{"compound": "BHf2Mn6", "space_group": "Fm-3m", "method": "PET-OMat-S (machine-learned potential)", "longitudinal speed of sound in a polycrystal [km/s]": 4.392, "transverse speed of sound in a polycrystal [km/s]": 2.056, "elastic Debye temperature [K]": 292.9}
{"compound": "Cu3Zn4", "space_group": "I4/mmm", "method": "PET-OMat-S (machine-learned potential)", "formation energy [eV/atom]": -0.05}
{"compound": "CoFePt2", "space_group": "Pmmm", "method": "DFT-PBEsol", "orbital moment of the most magnetic element [μB]": 0.075, "Poisson's ratio (Hill average)": 0.303, "longitudinal speed of sound in a polycrystal [km/s]": 4.912, "transverse speed of sound in a polycrystal [km/s]": 2.611, "elastic Debye temperature [K]": 367.6}
{"compound": "C6H4N2O", "space_group": "P2_1/c", "system": "at 0.5 GPa", "method": "r2SCAN+D3(BJ)", "remark": "doubtful: the result may have an error that comes from the set-up or the analysis", "mean electron effective mass [m_e]": 8.44}
{"compound": "As2O9S2", "space_group": "P2_1/c", "system": "at 2 GPa", "method": "optB88-vdW", "remark": "doubtful: the result may have an error that comes from the set-up or the analysis", "mean electron effective mass [m_e]": 1.70}
{"compound": "C2Si3", "space_group": "Imma", "system": "at 4.5 GPa", "method": "PET-MAD-S 1.6 (machine-learned potential)", "volume [Å³/atom]": 11.7}
{"compound": "AlCa2O6Ta", "space_group": "Fm-3m", "method": "DFT-HSE06", "theoretical band gap [eV]": 5.19}
{"compound": "GeHfNi4Zn2", "space_group": "P4/mmm", "method": "DFT-PBEsol", "density of states within about 0.2 eV of the Fermi level [states/eV per atom]": 0.588}
{"compound": "LiRhSe2", "space_group": "P-3m1", "system": "at 4 GPa", "method": "r2SCANh", "volume [Å³/atom]": 16.9}
{"compound": "Al2Ca3In4", "space_group": "C2/m", "method": "PET-MAD-S 1.6 (machine-learned potential)", "volume [Å³/atom]": 25.4}
{"compound": "GaIn4N4Sb", "space_group": "R3m", "method": "r2SCAN+rVV10", "density of states within about 0.2 eV of the Fermi level [states/eV per atom]": 0.126}
{"compound": "CHfNNb", "space_group": "R3m", "method": "DFT-PBEsol", "density [g/cm³]": 10.97, "mean distance to the nearest neighbour [Å]": 2.228, "lattice constant a [Å]": 3.164, "lattice constant c [Å]": 15.58, "mean distance from the Nb site to its 6 nearest neighbours [Å]": 2.234}
{"compound": "O4Sr3Zn", "space_group": "Amm2", "method": "DFT-PBEsol", "lowest optical phonon at the zone centre (negative if imaginary) [cm⁻¹]": 32.13, "onset of strong absorption (10 per μm) [eV]": 3.063, "reflectance at 589 nm [%]": 13.67, "refractive index at 589 nm": 2.168, "extinction coefficient at 589 nm": 0.092, "refractive index at 193 nm": 1.706}
{"compound": "Nb6GaCo", "space_group": "Pm-3", "method": "DFT-r2SCAN", "theoretical band gap [eV]": 0.00}
{"compound": "ZnSnSeTe", "space_group": "P3m1", "method": "rVV10", "shear modulus (Hill average) [GPa]": 11.69, "Young's modulus (Hill average) [GPa]": 30.94, "elastic constant C11 [GPa]": 58.47, "elastic constant C12 [GPa]": 26.90, "elastic constant C13 [GPa]": 14.57, "elastic constant C33 [GPa]": 41.23}
{"compound": "CO2", "space_group": "Fm-3m", "method": "SCAN", "remark": "doubtful: it includes the strain energy of another functional's geometry", "energy relative to the Pa-3 structure [meV/atom]": 3834}
{"compound": "Cu2GeSe3", "space_group": "Cc", "method": "DFT-HSE06", "theoretical smallest direct gap [eV]": 0.480, "measured": "band gap = 0.81 eV (300 K, optical absorption edge)"}
{"compound": "Pt7Ti", "space_group": "P-6m2", "method": "PET-OMat-S (machine-learned potential)", "volume [Å³/atom]": 15.6}
{"compound": "AlGaIr4Mn2", "space_group": "P4/mmm", "method": "MACE-MPA-0 (machine-learned potential)", "formation energy [eV/atom]": -0.49}
{"compound": "Ge2MoSi4Ti2", "space_group": "C222", "system": "+1.5% biaxial strain in the (100) plane", "method": "DFT-r2SCAN", "density of states within about 0.2 eV of the Fermi level [states/eV per atom]": 0.302, "energy relative to the unstrained cell [meV/atom]": 7.861, "mean in-plane stress, positive in tension [GPa]": 5.715}
{"compound": "At2Cl2Cs2Sn", "space_group": "I4/mmm", "system": "at 2 GPa", "method": "DFT-HSE06", "theoretical smallest direct gap [eV]": 1.802, "hole mass (harmonic mean over directions) [m_e]": 0.240}
{"compound": "InBi", "space_group": "P-6m2", "system": "+1% uniaxial strain along [0001]", "method": "TM", "remark": "doubtful: it relaxed to a cell whose proportions differ from the given one's by over 8%", "volume [Å³/atom]": 28.0, "measured": "unstrained InBi (P4/nmm): volume = 29.88 Å³/atom (diffraction)"}
{"compound": "CrTe2", "space_group": "C2/m", "system": "spins parallel", "method": "DFT-HSE06", "largest spin moment on one atom [μB]": 3.159}
{"compound": "MgIn2ZrN4", "space_group": "Pmm2", "method": "PET-OMAD-S (machine-learned potential)", "shear modulus (Hill average) [GPa]": 58.32, "Young's modulus (Hill average) [GPa]": 153.8, "Poisson's ratio (Hill average)": 0.319, "longitudinal speed of sound in a polycrystal [km/s]": 6.078, "transverse speed of sound in a polycrystal [km/s]": 3.136, "elastic Debye temperature [K]": 433.3}
{"compound": "Ta2Ni5Pd5", "space_group": "Pmmm", "method": "DFT-PBEsol", "reflectance at 589 nm [%]": 60.25, "refractive index at 589 nm": 3.913, "extinction coefficient at 589 nm": 3.903, "refractive index at 193 nm": 1.120, "extinction coefficient at 193 nm": 2.123}
{"compound": "Fe2Ni3Pd5", "space_group": "C2/m", "method": "DFT-r2SCAN", "density of states within about 0.2 eV of the Fermi level [states/eV per atom]": 0.774, "spin polarisation near the Fermi level [%]": -66.49, "largest spin moment on one atom [μB]": 3.253}
{"compound": "Ge2SeTe", "space_group": "Pmn21", "method": "DFT-HSE06", "remark": "doubtful: it includes the strain energy of another functional's geometry", "formation energy [eV/atom]": -0.10}
{"compound": "Cu2GaO4V", "space_group": "P-6m2", "method": "PBEsol+DMFT", "largest lasting moment of a d shell in the paramagnet [μB]": 1.898, "largest instantaneous moment of a d shell [μB]": 2.141}
{"compound": "C7H7ClN2S", "space_group": "P-1", "system": "at 2 GPa", "method": "r2SCAN+D3(BJ)", "volume [Å³/atom]": 10.0, "measured": "C7H7ClN2S (P-1) at ambient pressure: volume = 11.51 Å³/atom (100 K, diffraction)"}
{"compound": "Pb3Se5Sn3Te", "space_group": "C2/m", "method": "vdW-DF3-opt2", "remark": "doubtful: it includes the strain energy of another functional's geometry", "formation energy [eV/atom]": -0.47}
{"compound": "Mn3MoS4", "space_group": "P-43m", "method": "DFT-PBEsol", "remark": "doubtful", "density of states within about 0.2 eV of the Fermi level [states/eV per atom]": 0.626, "spin polarisation near the Fermi level [%]": 81.68, "largest spin moment on one atom [μB]": 3.103}
{"compound": "Bi2O6Sr", "space_group": "P-31m", "system": "at 5 GPa", "method": "AM05", "theoretical band gap [eV]": 1.55, "measured": "Bi2O6Sr (PbSb2O6 type, P-31m) at ambient pressure: band gap = 1.93 eV"}